First-principles data

| formula | symmetry | system | theory | remark | formation energy [eV/atom] | experiment |
|---|---|---|---|---|---|---|
| rhombohedral NbTiN2 | R3m, no. 160 | - | GGA-PBEsol | - | -1.24 | - |
| tetragonal MnFe3Ni4 | I4/mmm, no. 139 | - | PET-OMat-S (machine-learned potential) | - | -0.04 | - |
| rhombohedral BaSrNBr | R3m, no. 160 | - | GGA-PBEsol | - | -1.36 | - |
| tetragonal Sr2PbSnF8 | P4mm, no. 99 | - | SevenNet-l3i5+D3(BJ) (machine-learned potential) | - | -3.14 | - |
| rhombohedral In2PAs | R-3m, no. 166 | - | GGA-PBEsol | - | -0.04 | - |
| cubic AsTe | Fm-3m, no. 225 | - | r2SCAN+D3(BJ) | - | 0.12 | - |
| TbSm2FeSi2 | Pnma | - | GGA-PBE | - | -0.54 | - |
| orthorhombic Tm2Fe2CoGa9 | Cmcm, no. 63 | - | GGA-PBE | - | -0.39 | - |
| WTi2SiO8 | Pm | - | GGA-PBEsol | - | -2.72 | - |
| tetragonal Ca3NiReSe7 | I4mm, no. 107 | - | GGA-PBE | doubtful: it includes the strain energy of another functional's geometry | -0.78 | - |
| orthorhombic Ta3NbN4 | Pmm2, no. 25 | - | PET-OMat-S (machine-learned potential) | - | -1.19 | - |
| hexagonal Mg2Pt | P6222, no. 180 | - | r2SCAN+rVV10 | doubtful: it includes the strain energy of another functional's geometry | -0.70 | Mg2Pt (I4/mcm): formation enthalpy = -195.6 kJ/mol (powder, 298 K, solution calorimetry in tin) |
| TiPd2Mg | P4/mmm | - | GGA-PBE | - | -0.62 | - |
| trigonal InGaAlP3 | P3m1, no. 156 | - | PET-OMat-S (machine-learned potential) | - | -0.40 | - |
| hexagonal Ga2AlSb3 | P63mc, no. 186 | - | PET-OMAD-S (machine-learned potential) | - | -0.12 | - |
| LuTaO4 | Cmmm | - | GGA-PBE | doubtful: it includes the strain energy of another functional's geometry | -3.10 | - |
| hexagonal Ba2Ag2CS | P-6m2, no. 187 | - | GGA-PBEsol | - | -0.09 | - |
| monoclinic Co2ZnO3 | C2/m, no. 12 | spin-polarized, FM | vdW-DF-cx | - | -1.07 | - |
| trigonal Ge2As2Te5 | P-3m1, no. 164 | P-3m1 chemical order, 0% hetero-pairs | PET-OMat-S (machine-learned potential) | doubtful: it includes the strain energy of another functional's geometry | -0.01 | - |
| hexagonal ScPSe2Te2 | P-6m2, no. 187 | - | MACE-MPA-0 (machine-learned potential) | doubtful: it includes the strain energy of another functional's geometry | -0.46 | - |
| orthorhombic AgCuAs2Te2 | Pmn21, no. 31 | - | PBE+D3(BJ) | doubtful: it includes the strain energy of another functional's geometry | 0.09 | - |
| monoclinic ZrWSe2Te2 | P2/m, no. 10 | - | GGA-PBEsol | doubtful: it includes the strain energy of another functional's geometry | -0.55 | - |
| orthorhombic SnSiO4 | Pnc2, no. 30 | - | GGA-PBE | - | -1.96 | - |
| TaW2MoS8 | P3m1 | - | GGA-PBE | doubtful: it includes the strain energy of another functional's geometry | -0.86 | - |